Calculated properties

With rVV10, we obtain for a sheet of Ac2SiBr2 (space group P-3m1) (2 layers) a conduction band minimum below the vacuum level of 4.33 eV. With HISS, we obtain for the (100) surface of Li2MnTeO6 (space group C2) (9.5 Å film) a conduction band minimum below the vacuum level of 5.19 eV. With DFT (PBEsol), we obtain for a (001) slab of Pb₄SSe₂Te (space group C2/m) (14.2 Å thin film) a conduction band minimum below the vacuum level of 4.30 eV. Calculations on a (112̄0) slab of HLuTe (space group P6̄m2) (7.7 Å thin film) with DFT (PBEsol) yield a conduction band minimum below the vacuum level of 3.47 eV. Calculations on the (11-20) surface of CsLaTe2 (space group R-3m) (7.0 Å film) with DFT (PBEsol) yield a conduction band minimum below the vacuum level of 2.74 eV. Calculations on a sheet of SbTeCl (space group P3m1) (2 layers) with MS2 (remark: doubtful) yield a conduction band minimum below the vacuum level of 6.22 eV. Calculations on a (101) slab of ordered PbSe₀.₅Te₀.₅ (space group I4₁/amd) (11.2 Å thin film) with LAK yield a conduction band minimum below the vacuum level of 3.41 eV. Calculations on a 2D slab of Bi₂In₂Sb₂Te₉ (space group C2/m) (1L) with r2SCAN+D3(BJ) yield a conduction band minimum below the vacuum level of 4.73 eV. Calculations on Te substituting for Cl in a sheet of MnSn2O2Cl2 (1 in 10) with HSE12 (remark: not the ground state; doubtful) yield a conduction band minimum below the vacuum level of 4.96 eV. With DFT (r2SCAN), we obtain for a (010) slab of ordered ZnSe₀.₂Te₀.₈ (space group Cm) (4.2 Å thin film) a conduction band minimum below the vacuum level of 2.82 eV. With DFT (r2SCAN), we obtain for a (110) slab of CsS₂SeTi (space group P1̄) (3.4 Å thin film) a conduction band minimum below the vacuum level of 3.28 eV. Calculations on a 2D slab of Se₂Zr (space group R3̄m) (N = 2 layers) with N12-SX yield a conduction band minimum below the vacuum level of 4.90 eV. Experiment gives Se2Zr (P-3m1) an electron affinity of 5.02 eV ((001) face, photoemission threshold minus known band gap). With r2SCAN+SOC, we obtain for a (001) slab of TlCO₂H (space group Pnna) (5.8 Å thin film) a conduction band minimum below the vacuum level of 3.55 eV. Calculations on a (112̄0) slab of Mg₂STe₄Zn₃ (space group R3m) (4.3 Å thin film) with DFT (r2SCAN) yield a conduction band minimum below the vacuum level of 2.71 eV. With vdW-DF2, we obtain for a (112̄0) slab of FSeY (space group P6₃/mmc) (9.9 Å thin film) a conduction band minimum below the vacuum level of 4.48 eV. Calculations on a (110) film of Al2SbBi (about 9 Å thick, with As for the outermost Bi) with hybrid DFT (HSE06) yield a conduction band minimum below the vacuum level of 3.98 eV. With rMS-RPBEl, we obtain for a (101̄1) slab of Mg₂O₈P₂Sr (space group P3̄) (3.9 Å thin film) a conduction band minimum below the vacuum level of 1.80 eV. With DFT (PBEsol), we obtain for a (100) slab of ordered Cs₀.₂Rb₀.₈F (space group C2/m) (11.6 Å thin film) a conduction band minimum below the vacuum level of 1.23 eV. With vdW-DF3-opt1, we obtain for a (001) slab of Ag₂Ca₃F₈ (space group P2/m) (9.6 Å thin film) a conduction band minimum below the vacuum level of 3.90 eV. Calculations on a (100) slab of BiBrSr₄Te₂ (space group I4/mmm) (9.9 Å thin film) with AM05 yield a conduction band minimum below the vacuum level of 1.80 eV. With hybrid DFT (HSE06), we obtain for a (001) slab of AlO₃Y perovskite (7.7 Å thin film) a conduction band minimum below the vacuum level of 2.28 eV. Calculations on a (112̄0) slab of ordered Cd₀.₄Zn₀.₆Se (space group R3m) (4.1 Å thin film) with SOGGA yield a conduction band minimum below the vacuum level of 3.59 eV. With HSE03, we obtain for a (010) slab of Cs₂PdS₂ (space group Cmc2₁) (12.5 Å thin film) a conduction band minimum below the vacuum level of 1.68 eV. With DFT (r2SCAN), we obtain for a (100) slab of ordered Rb₀.₈K₀.₂F (space group I4/mmm) (5.9 Å thin film) a conduction band minimum below the vacuum level of 0.59 eV. Calculations on the (100) surface of KSnBr3 (space group Cmcm) (8.6 Å film) with DFT (r2SCAN) yield a conduction band minimum below the vacuum level of 2.59 eV. Calculations on the (110) surface of Cs2NaScH6 (space group Fm-3m) (12.5 Å film) with WC yield a conduction band minimum below the vacuum level of 2.39 eV. With DFT (PBEsol), we obtain for the (110) surface of Ra2CaWO6 (space group Fm-3m) (9.0 Å film) (remark: doubtful: the cell isn't fully relaxed) a conduction band minimum below the vacuum level of 2.86 eV. With DFT (PBEsol), we obtain for a (100) slab of Ag₃AsS₄ (space group I4̄2m) (11.3 Å thin film) a conduction band minimum below the vacuum level of 5.11 eV. Calculations on a (112̄0) slab of Ba₂CdO₂S₂Zn (space group P3m1) (8.2 Å thin film) with PBEsol+D3(BJ) yield a conduction band minimum below the vacuum level of 1.65 eV. Calculations on a (100) slab of Al₆AsSb₅ (space group C2) (19.3 Å thin film) with PBEsol+D3 yield a conduction band minimum below the vacuum level of 4.26 eV. With DFT (r2SCAN), we obtain for a (010) slab of AcLaS₄ (space group Cm) (5.2 Å thin film) a conduction band minimum below the vacuum level of 2.44 eV. With rev-vdW-DF2, we obtain for the (010) surface of Ag2GeS3 (space group Cc) (6.0 Å film) a conduction band minimum below the vacuum level of 4.55 eV.